* SnCd12Si11P18As6 [P1]: DFT-LDA computed widest gap near the Fermi level 1.171 eV, computed gap between filled and empty levels 1.171 eV
* sinoite (disilicon dinitride oxide), antimony incorporated on the oxygen sublattice (Sb_O), 25% Sb: sX-LDA computed widest gap near the Fermi level 2.267 eV, computed gap between filled and empty levels 0.930 eV, net spin moment of the cell 1 μB, largest spin moment on one atom 0.632 μB
* Mn2GaLiO6 [R3]: revPBE0 computed widest gap near the Fermi level 3.112 eV, computed gap between filled and empty levels 3.112 eV, largest spin moment on one atom 2.798 μB
* Ruddlesden-Popper barium orthostannate [I4/mmm], carbon incorporated on the oxygen sublattice (C_O) (next to 1 Sn), 25% C: HSE computed widest gap near the Fermi level 1.308 eV, computed gap between filled and empty levels 1.308 eV, net spin moment of the cell 2 μB
* HfGe4SiN8 [R3m], P substituting for N (next to 1 Si), 1 in 32: HISS computed widest gap near the Fermi level 1.962 eV, computed gap between filled and empty levels 1.962 eV
* Cd2MgTe3 [P21]: HSE computed widest gap near the Fermi level 2.088 eV, computed gap between filled and empty levels 2.088 eV
* ZnCdTe2 [Cm]: r²SCAN computed widest gap near the Fermi level 1.403 eV, computed gap between filled and empty levels 1.403 eV
* SnCs2Br4I2 [I4/mmm], neutral missing tin atom (V_Sn), 36-atom cell: GGA-PBEsol computed widest gap near the Fermi level 0.866 eV, computed gap between filled and empty levels 0.866 eV; vs experiment: SnCs2Br4I2 (alloy, Fm-3m): optical gap 1.63 eV (film, UV-vis-NIR absorption edge)
* lithium niobite (LiNbO2), cobalt incorporated on the niobium sublattice (Co_Nb), 1 in 8: HSE computed widest gap near the Fermi level 0.533 eV, computed gap between filled and empty levels 0.533 eV, net spin moment of the cell 4 μB, largest spin moment on one atom 2.498 μB
* Hg2CdTe3 [Pmm2]: HSE computed widest gap near the Fermi level 0.398 eV, computed gap between filled and empty levels 0.398 eV
* chalcopyrite AgAlS2 [I-42d], Ir substituting for Al, 1 in 8: r²SCAN computed widest gap near the Fermi level 0.521 eV, computed gap between filled and empty levels 0.000 eV; vs experiment: undoped AgAlS2 (I-42d): band gap 3.19 eV (single crystal, 300 K, thermoreflectance)
* Ni2Mo3O8 [P63mc], Nb substituting for Mo, 1 in 6: HSE (remark: doubtful: the cells may differ in a second way, such as a distortion that only some of them made, so their differences needn't come from the stated change) computed widest gap near the Fermi level 1.276 eV, computed gap between filled and empty levels 1.276 eV, net spin moment of the cell 7 μB; vs experiment: undoped Ni2Mo3O8 (polar hexagonal A2Mo3O8 (kamiokite type), P63mc): band gap 1.7 eV (single crystal, optical transmittance)
* CsC [P31m], neutral missing cesium atom (V_Cs) (site 2 of 2), 36-atom cell: r²SCANh computed widest gap near the Fermi level 3.529 eV, net spin moment of the cell 1 μB, largest spin moment on one atom 0.043 μB
* In3GaAl4Sb8 [Pm], neutral O interstitial, 32-atom cell: HISS computed widest gap near the Fermi level 1.243 eV, computed gap between filled and empty levels 1.243 eV
* Sn3Pb3SSe5 [P3m1]: HSE computed widest gap near the Fermi level 0.393 eV, computed gap between filled and empty levels 0.393 eV
* Cd4Hg3S6Se [R3m], neutral S vacancy (site 1 of 6), 42-atom cell: HISS computed widest gap near the Fermi level 1.064 eV, computed gap between filled and empty levels 1.064 eV
* sodium permanganate [P21/c], chromium incorporated on the manganese sublattice (Cr_Mn), 1 in 4: GGA-PBEsol (remark: doubtful) computed widest gap near the Fermi level 1.613 eV
* NbAlSrO5 [C2/c]: PBEsol+U computed widest gap near the Fermi level 3.161 eV, computed gap between filled and empty levels 3.161 eV
* Ba2H3I [P-3m1]: r²SCAN+D3(BJ) computed widest gap near the Fermi level 2.741 eV, computed gap between filled and empty levels 2.741 eV
* LiScTi2O6 [Pmc21]: HSE computed widest gap near the Fermi level 4.955 eV, computed gap between filled and empty levels 4.955 eV
* Si4CGe3 [Pmm2], tin incorporated on the carbon sublattice (Sn_C), 1 in 4: PBE0-1/3 computed widest gap near the Fermi level 1.548 eV, computed gap between filled and empty levels 1.548 eV
* wurtzite-derived zinc silicon nitride, tin incorporated on the zinc sublattice (Sn_Zn), 1 in 8: DFT-LDA computed widest gap near the Fermi level 1.802 eV, computed gap between filled and empty levels 1.387 eV
* Al2Ga2P3Sb [Pm], boron incorporated on the gallium sublattice (B_Ga) (next to 3 P and 1 Sb), 1 in 8: PBE0 computed widest gap near the Fermi level 1.639 eV, computed gap between filled and empty levels 1.639 eV
* AlGa4P3Sb2 [Cm], neutral phosphorus-on-gallium antisite defect (P_Ga) (site 2 of 4), 30-atom cell: r²SCAN+D3(BJ)+SOC computed widest gap near the Fermi level 0.597 eV, computed gap between filled and empty levels 0.597 eV